Cs2PdCl2F3 (I4/mmm) by a learned potential, harmonic, on a structure that the potential relaxed and DFT didn't -> wavenumber of the lowest-lying q = 0 optical phonon computed with an ML potential (negative for an unstable mode) 2 cm-1, MLIP highest zone-center phonon frequency without the non-analytical correction 601 cm-1, phonon ω_min over cell-doubling q (ML potential, < 0 if imaginary) -21 cm-1, imaginary soft-mode frequency from an ML potential (most negative value, 0 if none) -21 cm-1, highest phonon frequency from a machine-learned interatomic potential 616 cm-1
LaMgOsH6 (F-43m), element: H by PET-MAD, harmonic (on a structure that the potential relaxed and DFT didn't) -> wavenumber of the lowest-lying q = 0 optical phonon computed with an ML potential (negative for an unstable mode) 121 cm-1, MLIP highest zone-center phonon frequency without the non-analytical correction 1955 cm-1, phonon ω_min over cell-doubling q (ML potential, < 0 if imaginary) 49 cm-1, imaginary soft-mode frequency from an ML potential (most negative value, 0 if none) 0 cm-1, highest phonon frequency from a machine-learned interatomic potential 1955 cm-1, average vibrational frequency calculated with a machine-learned force field 754 cm-1
K3NaS2O8 (P-3m1) by a learned potential, harmonic, on a structure that the potential relaxed and DFT didn't -> wavenumber of the lowest-lying q = 0 optical phonon computed with an ML potential (negative for an unstable mode) 53 cm-1, MLIP highest zone-center phonon frequency without the non-analytical correction 1235 cm-1, phonon ω_min over cell-doubling q (ML potential, < 0 if imaginary) -13 cm-1, highest phonon frequency from a machine-learned interatomic potential 1272 cm-1
Ti4NiH5 (Imm2), element: H by a learned potential, harmonic, on a structure that the potential relaxed and DFT didn't -> wavenumber of the lowest-lying q = 0 optical phonon computed with an ML potential (negative for an unstable mode) 112 cm-1, MLIP highest zone-center phonon frequency without the non-analytical correction 1433 cm-1, phonon ω_min over cell-doubling q (ML potential, < 0 if imaginary) 19 cm-1, imaginary soft-mode frequency from an ML potential (most negative value, 0 if none) 0 cm-1, highest phonon frequency from a machine-learned interatomic potential 1435 cm-1, average vibrational frequency calculated with a machine-learned force field 744 cm-1
CsNi2Sb2 (C2/m) by a learned potential, harmonic, on a structure that the potential relaxed and DFT didn't -> wavenumber of the lowest-lying q = 0 optical phonon computed with an ML potential (negative for an unstable mode) 40 cm-1, MLIP highest zone-center phonon frequency without the non-analytical correction 260 cm-1, phonon ω_min over cell-doubling q (ML potential, < 0 if imaginary) 22 cm-1, imaginary soft-mode frequency from an ML potential (most negative value, 0 if none) 0 cm-1, highest phonon frequency from a machine-learned interatomic potential 260 cm-1, average vibrational frequency calculated with a machine-learned force field 130 cm-1
KRh2Te2 (I4/mmm), element: Te by a learned potential, harmonic, on a structure that the potential relaxed and DFT didn't -> wavenumber of the lowest-lying q = 0 optical phonon computed with an ML potential (negative for an unstable mode) 71 cm-1, MLIP highest zone-center phonon frequency without the non-analytical correction 212 cm-1, phonon ω_min over cell-doubling q (ML potential, < 0 if imaginary) -19 cm-1, imaginary soft-mode frequency from an ML potential (most negative value, 0 if none) -19 cm-1, highest phonon frequency from a machine-learned interatomic potential 223 cm-1
LiZnSiPN4 (I-4), element: N by a learned potential, harmonic, on a structure that the potential relaxed and DFT didn't -> wavenumber of the lowest-lying q = 0 optical phonon computed with an ML potential (negative for an unstable mode) 213 cm-1, MLIP highest zone-center phonon frequency without the non-analytical correction 997 cm-1, phonon ω_min over cell-doubling q (ML potential, < 0 if imaginary) 135 cm-1, imaginary soft-mode frequency from an ML potential (most negative value, 0 if none) 0 cm-1, highest phonon frequency from a machine-learned interatomic potential 1157 cm-1, average vibrational frequency calculated with a machine-learned force field 553 cm-1
Zr6RuPb2 (P-62m), element: Ru by a learned potential, harmonic, on a structure that the potential relaxed and DFT didn't -> wavenumber of the lowest-lying q = 0 optical phonon computed with an ML potential (negative for an unstable mode) 75 cm-1, MLIP highest zone-center phonon frequency without the non-analytical correction 200 cm-1, phonon ω_min over cell-doubling q (ML potential, < 0 if imaginary) 48 cm-1, imaginary soft-mode frequency from an ML potential (most negative value, 0 if none) 0 cm-1, highest phonon frequency from a machine-learned interatomic potential 223 cm-1, average vibrational frequency calculated with a machine-learned force field 129 cm-1
Mg3Hg4Sn (Pmmm) by PET-OMAD, harmonic (on a structure that the potential relaxed and DFT didn't) -> wavenumber of the lowest-lying q = 0 optical phonon computed with an ML potential (negative for an unstable mode) -20 cm-1, MLIP highest zone-center phonon frequency without the non-analytical correction 194 cm-1, phonon ω_min over cell-doubling q (ML potential, < 0 if imaginary) -30 cm-1, imaginary soft-mode frequency from an ML potential (most negative value, 0 if none) -30 cm-1, highest phonon frequency from a machine-learned interatomic potential 250 cm-1
Y2Ge2O7 (P4_12_12) by a learned potential, harmonic, on a structure that the potential relaxed and DFT didn't -> wavenumber of the lowest-lying q = 0 optical phonon computed with an ML potential (negative for an unstable mode) 67 cm-1, MLIP highest zone-center phonon frequency without the non-analytical correction 918 cm-1, phonon ω_min over cell-doubling q (ML potential, < 0 if imaginary) 39 cm-1, imaginary soft-mode frequency from an ML potential (most negative value, 0 if none) 0 cm-1, highest phonon frequency from a machine-learned interatomic potential 935 cm-1, average vibrational frequency calculated with a machine-learned force field 391 cm-1
CsCd4As3 (P4/mmm), element: Cs by PET-MAD, harmonic, on a structure that the potential relaxed and DFT didn't -> wavenumber of the lowest-lying q = 0 optical phonon computed with an ML potential (negative for an unstable mode) 40 cm-1, MLIP highest zone-center phonon frequency without the non-analytical correction 183 cm-1, phonon ω_min over cell-doubling q (ML potential, < 0 if imaginary) 18 cm-1, imaginary soft-mode frequency from an ML potential (most negative value, 0 if none) 0 cm-1, highest phonon frequency from a machine-learned interatomic potential 190 cm-1, average vibrational frequency calculated with a machine-learned force field 99 cm-1
chalcopyrite AgGaSe2, element: Ag by a learned potential, harmonic, on a structure that the potential relaxed and DFT didn't -> wavenumber of the lowest-lying q = 0 optical phonon computed with an ML potential (negative for an unstable mode) 24 cm-1, MLIP highest zone-center phonon frequency without the non-analytical correction 253 cm-1, phonon ω_min over cell-doubling q (ML potential, < 0 if imaginary) 25 cm-1, imaginary soft-mode frequency from an ML potential (most negative value, 0 if none) 0 cm-1, highest phonon frequency from a machine-learned interatomic potential 282 cm-1, average vibrational frequency calculated with a machine-learned force field 145 cm-1 [experiment: highest zone-centre phonon 254.8 cm⁻¹ (Raman scattering)]
TiVH3 (P4/nmm), element: H by PET-OMat, harmonic (on a structure that the potential relaxed and DFT didn't) -> wavenumber of the lowest-lying q = 0 optical phonon computed with an ML potential (negative for an unstable mode) 143 cm-1, MLIP highest zone-center phonon frequency without the non-analytical correction 1361 cm-1, phonon ω_min over cell-doubling q (ML potential, < 0 if imaginary) 57 cm-1, imaginary soft-mode frequency from an ML potential (most negative value, 0 if none) 0 cm-1, highest phonon frequency from a machine-learned interatomic potential 1409 cm-1, average vibrational frequency calculated with a machine-learned force field 830 cm-1
Li2HfWO6 (R3) by a learned potential, harmonic, on a structure that the potential relaxed and DFT didn't -> wavenumber of the lowest-lying q = 0 optical phonon computed with an ML potential (negative for an unstable mode) 145 cm-1, MLIP highest zone-center phonon frequency without the non-analytical correction 915 cm-1, phonon ω_min over cell-doubling q (ML potential, < 0 if imaginary) 74 cm-1, imaginary soft-mode frequency from an ML potential (most negative value, 0 if none) 0 cm-1, highest phonon frequency from a machine-learned interatomic potential 922 cm-1, average vibrational frequency calculated with a machine-learned force field 377 cm-1
NbH3 (Pm-3n) by a learned potential, harmonic, on a structure that the potential relaxed and DFT didn't -> wavenumber of the lowest-lying q = 0 optical phonon computed with an ML potential (negative for an unstable mode) 193 cm-1, MLIP highest zone-center phonon frequency without the non-analytical correction 1378 cm-1, phonon ω_min over cell-doubling q (ML potential, < 0 if imaginary) -143 cm-1, imaginary soft-mode frequency from an ML potential (most negative value, 0 if none) -143 cm-1, highest phonon frequency from a machine-learned interatomic potential 1378 cm-1
CsBiS2 (R-3m) by a learned potential, harmonic, on a structure that the potential relaxed and DFT didn't -> wavenumber of the lowest-lying q = 0 optical phonon computed with an ML potential (negative for an unstable mode) 16 cm-1, MLIP highest zone-center phonon frequency without the non-analytical correction 254 cm-1, phonon ω_min over cell-doubling q (ML potential, < 0 if imaginary) -37 cm-1, imaginary soft-mode frequency from an ML potential (most negative value, 0 if none) -39 cm-1, highest phonon frequency from a machine-learned interatomic potential 263 cm-1
GdCrH9 (P-6m2), element: H by a learned potential, harmonic, on a structure that the potential relaxed and DFT didn't -> wavenumber of the lowest-lying q = 0 optical phonon computed with an ML potential (negative for an unstable mode) 89 cm-1, MLIP highest zone-center phonon frequency without the non-analytical correction 2074 cm-1, phonon ω_min over cell-doubling q (ML potential, < 0 if imaginary) 55 cm-1, imaginary soft-mode frequency from an ML potential (most negative value, 0 if none) 0 cm-1, highest phonon frequency from a machine-learned interatomic potential 2089 cm-1, average vibrational frequency calculated with a machine-learned force field 959 cm-1
CaCu2Cd3 (P6/mmm), element: Ca by a learned potential, harmonic, on a structure that the potential relaxed and DFT didn't -> wavenumber of the lowest-lying q = 0 optical phonon computed with an ML potential (negative for an unstable mode) 42 cm-1, MLIP highest zone-center phonon frequency without the non-analytical correction 209 cm-1, phonon ω_min over cell-doubling q (ML potential, < 0 if imaginary) -24 cm-1, imaginary soft-mode frequency from an ML potential (most negative value, 0 if none) -24 cm-1, highest phonon frequency from a machine-learned interatomic potential 236 cm-1
ScRu2Si2 (I4/mmm), element: Sc by a learned potential, harmonic, on a structure that the potential relaxed and DFT didn't -> wavenumber of the lowest-lying q = 0 optical phonon computed with an ML potential (negative for an unstable mode) 151 cm-1, MLIP highest zone-center phonon frequency without the non-analytical correction 467 cm-1, phonon ω_min over cell-doubling q (ML potential, < 0 if imaginary) 73 cm-1, imaginary soft-mode frequency from an ML potential (most negative value, 0 if none) 0 cm-1, highest phonon frequency from a machine-learned interatomic potential 467 cm-1, average vibrational frequency calculated with a machine-learned force field 252 cm-1
KNaAl2B2O7 (Pm) by a learned potential, harmonic, on a structure that the potential relaxed and DFT didn't -> wavenumber of the lowest-lying q = 0 optical phonon computed with an ML potential (negative for an unstable mode) 37 cm-1, MLIP highest zone-center phonon frequency without the non-analytical correction 1313 cm-1, phonon ω_min over cell-doubling q (ML potential, < 0 if imaginary) -17 cm-1, highest phonon frequency from a machine-learned interatomic potential 1439 cm-1
Ti2MoGe2 (P4/mbm), element: Ge by a learned potential, harmonic, on a structure that the potential relaxed and DFT didn't -> wavenumber of the lowest-lying q = 0 optical phonon computed with an ML potential (negative for an unstable mode) 111 cm-1, MLIP highest zone-center phonon frequency without the non-analytical correction 339 cm-1, phonon ω_min over cell-doubling q (ML potential, < 0 if imaginary) 88 cm-1, imaginary soft-mode frequency from an ML potential (most negative value, 0 if none) 0 cm-1, highest phonon frequency from a machine-learned interatomic potential 351 cm-1, average vibrational frequency calculated with a machine-learned force field 213 cm-1
LiIO2F2 (Cmcm) by a learned potential, harmonic, on a structure that the potential relaxed and DFT didn't -> wavenumber of the lowest-lying q = 0 optical phonon computed with an ML potential (negative for an unstable mode) -94 cm-1, MLIP highest zone-center phonon frequency without the non-analytical correction 886 cm-1, phonon ω_min over cell-doubling q (ML potential, < 0 if imaginary) -102 cm-1, imaginary soft-mode frequency from an ML potential (most negative value, 0 if none) -102 cm-1, highest phonon frequency from a machine-learned interatomic potential 933 cm-1
Sr2Cu2Br (P-6m2) by PET-MAD, harmonic, on a structure that the potential relaxed and DFT didn't -> wavenumber of the lowest-lying q = 0 optical phonon computed with an ML potential (negative for an unstable mode) 55 cm-1, MLIP highest zone-center phonon frequency without the non-analytical correction 180 cm-1, phonon ω_min over cell-doubling q (ML potential, < 0 if imaginary) 23 cm-1, imaginary soft-mode frequency from an ML potential (most negative value, 0 if none) 0 cm-1, highest phonon frequency from a machine-learned interatomic potential 192 cm-1, average vibrational frequency calculated with a machine-learned force field 105 cm-1
NaCuS (Cmcm), element: Cu by PET-OMAD, harmonic (on a structure that the potential relaxed and DFT didn't) -> wavenumber of the lowest-lying q = 0 optical phonon computed with an ML potential (negative for an unstable mode) 83 cm-1, MLIP highest zone-center phonon frequency without the non-analytical correction 423 cm-1, phonon ω_min over cell-doubling q (ML potential, < 0 if imaginary) 31 cm-1, imaginary soft-mode frequency from an ML potential (most negative value, 0 if none) 0 cm-1, highest phonon frequency from a machine-learned interatomic potential 430 cm-1, average vibrational frequency calculated with a machine-learned force field 174 cm-1